DFT results

HSE06 gives LaScNi<sub>4</sub>In<sub>2</sub> (space group P-6m2, #187) a computed band gap of 0.0 eV.
r2SCAN predicts that AgZn<sub>2</sub>InO<sub>4</sub> (space group I-42m, #121) (remark: doubtful: the gap is so narrow that the bands may be crossed or inverted) has a computed band gap of 0.1 eV.
HISS+SOC predicts that In<sub>2</sub>Al<sub>2</sub>AsSb<sub>3</sub> (space group R3m, #160) has a computed band gap of 0.4 eV.
HSE06 predicts that Cr<sub>2</sub>InGaO<sub>6</sub> (space group Pm, #6) (remark: doubtful) has a computed band gap of 2.4 eV.
revM11 gives Cs<sub>3</sub>RbAu<sub>2</sub>As<sub>2</sub> (space group Pm, #6) a computed band gap of 5.4 eV.
HSE06 gives YScO<sub>4</sub> (space group Cm, #8) ((010)-plane biaxial strain: +1%) a computed band gap of 5.4 eV.
TASK predicts that MgIn2GeO6 (space group R3) has a computed band gap of 3.7 eV.
SOGGA11 gives LiBaGaSb2 (space group I-4m2) a computed band gap of 0.0 eV.
HSE06 predicts that AlB2-type zirconium boride ([1-100] axis strained uniaxially by -1.6%) has a computed band gap of 0.0 eV.
HSE06 gives Fe<sub>3</sub>Pt<sub>2</sub>Ni (space group P4/mmm, #123) a computed band gap of 0.0 eV.
HSE06 predicts that molybdenum dinitride (MoN<sub>2</sub>) (space group P6<sub>3</sub>/mmc, #194) (under uniaxial strain of +2.4% in the [1-100] direction, other dimensions fixed) has a computed band gap of 1.4 eV.
HSE06 predicts that Li<sub>2</sub>TlI<sub>3</sub> (space group P-4m2, #115) (at a pressure of 4 GPa) has a computed band gap of 3.2 eV.
HSE06 gives ZrTi<sub>2</sub>Ni<sub>3</sub>Si<sub>3</sub> (space group P3m1, #156) a computed band gap of 1.0 eV.
BEEF-vdW predicts that Ta<sub>2</sub>Nb<sub>2</sub>CN (space group Imm2, #44) has a computed band gap of 0.0 eV.
HSE06@PBE predicts that hexagonal tripotassium bismuthide (space group P6<sub>3</sub>/mmc, #194) has a computed band gap of 0.6 eV.
PBEsol+SOC predicts that Mg<sub>5</sub>PdSn (space group P4/mmm, #123) has a computed band gap of 0.0 eV.
HSE03 gives Ag<sub>5</sub>Pd (space group R32, #155) a computed band gap of 0.0 eV.
HSE06 predicts that tantalum(II) oxide (TaO) (space group R-3m, #166) (at a pressure of 16 GPa) has a computed band gap of 0.0 eV.
HSE06 predicts that Rb<sub>2</sub>TiBr<sub>4</sub>Cl<sub>2</sub> (space group I4/mmm, #139) has a computed band gap of 2.5 eV.
LDA gives Sr<sub>2</sub>ScAlO<sub>6</sub> (space group Fm-3m, #225) a computed band gap of 0.0 eV.
HSE06 gives ferroelectric LiTaO3 (space group R3c) (+3% uniaxial strain along [0001]) a computed band gap of 4.8 eV. Experiment gives unstrained LiTaO3 (R3c) a band gap of 4.8 eV (powder, UV-vis diffuse reflectance).
DD-RSH-CAM gives Sr<sub>5</sub>Ca<sub>3</sub>N<sub>4</sub>Se (space group Cm, #8) a computed band gap of 0.8 eV.
SCAN gives CaHfN<sub>2</sub> (space group I-42d, #122) a computed band gap of 3.0 eV.
HSE06 gives Ra2YMoO6 (space group Fm-3m) (-0.75% biaxial strain in the (001) plane) a computed band gap of 0.0 eV.